Computed values

| Crystal | Symmetry | System | Method | Mean atomic volume [A^3/atom] | measured |
|---|---|---|---|---|---|
| tetragonal CrAu<sub>4</sub> | I4/m | spins parallel | GGA-PBEsol | 16.5 | - |
| tetragonal BaCu<sub>2</sub>O<sub>2</sub> | I4<sub>1</sub>/amd | - | r²SCAN | 16.5 | volume = 16.48 Å³/atom (diffraction) |
| LaZn2GeP | Cmcm | - | r²SCAN | 20.5 | - |
| triclinic C<sub>3</sub>H<sub>7</sub>NO<sub>2</sub> | P-1 | at 1 GPa | LDA | 7.5 | C3H7NO2 (P-1) at ambient pressure: volume = 9.91 Å³/atom (diffraction) |
| trigonal TaTi<sub>2</sub>Se<sub>4</sub>Te<sub>2</sub> | P3m1 | +1% biaxial strain in the (0001) plane | rev-vdW-DF2 | 24.5 | - |
| rhombohedral B<sub>2</sub>AsBi | R3m | +2% uniaxial strain along [11-20] | PET-MAD-S 1.6+D3(BJ) (machine-learned potential) | 17.1 | - |
| tetragonal BaCrS<sub>2</sub> | P4/nmm | spins parallel | GGA-PBEsol | 23.0 | - |
| monoclinic ordered Ga<sub>0.4</sub>Al<sub>0.6</sub>Sb | Cm | - | GGA-PBEsol | 29.0 | - |
| InAl2B2As5 | P1 | P1 order with 63% unlike pairs | HSE06 | 19.6 | - |
| orthorhombic ordered AlAs<sub>0.25</sub>Sb<sub>0.75</sub> | Pmm2 | - | HSE06 | 27.6 | - |
| triclinic C<sub>6</sub>H<sub>6</sub>In<sub>2</sub>F<sub>2</sub>O<sub>4</sub> | P-1 | - | PET-OMat-S+D3(BJ) (machine-learned potential) | 11.0 | - |
| monoclinic SrMg<sub>5</sub>Pb<sub>2</sub>O | Cm | - | rMS-RPBEl | 23.2 | - |